| Crystal | Space group | experimental value | Functional | Average volume per atom [Å^3/atom] |
|---|---|---|---|---|
| Al<sub>6</sub>BeO<sub>10</sub> | P2<sub>1</sub>/c | - | MACE-MPA-0 (a learned potential that was trained on PBE), at its own relaxed structure and not DFT's | 8.9 |
| SnTiRh<sub>2</sub> | I4/mmm | - | r2SCAN+rVV10 | 15.4 |
| SnCdNa<sub>2</sub>S<sub>4</sub> | C2 | - | rev-vdW-DF2 | 26.7 |
| MnBaF<sub>4</sub> | Cmc2<sub>1</sub> | volume = 15.93 Å³/atom (245 K, diffraction) | r2SCAN | 15.8 |
| Pt<sub>3</sub>Ta | P2<sub>1</sub>/m | volume = 15.35 Å³/atom (diffraction) | PET-OMat (a learned potential that was trained on PBE), at its own relaxed structure and not DFT's | 15.9 |
| SnZrPd<sub>2</sub> | Fm-3m | - | PET-OMat (a learned potential that was trained on PBE), at its own relaxed structure and not DFT's | 18.2 |
| PbVO<sub>5</sub>SeF | Pbca | volume = 14.46 Å³/atom (293 K, diffraction) | HSE06+D3 | 14.1 |
| Sr<sub>2</sub>Si<sub>5</sub>N<sub>8</sub> | Pmn2<sub>1</sub> | - | rVV10 | 12.5 |
| AlI<sub>3</sub> | P2<sub>1</sub>/c | volume = 41.17 Å³/atom (diffraction) | r2SCAN+D3 | 41.9 |
| B32 InLi | - | volume = 19.53 Å³/atom (diffraction) | AM05 | 19.6 |
| Heusler MnFe<sub>2</sub>Si | - | volume = 10.92 Å³/atom (diffraction) | PBE+D3 | 10.6 |
| β-MoMgO<sub>4</sub> | - | volume = 13.23 Å³/atom (293 K, diffraction) | BEEF-vdW | 14.1 |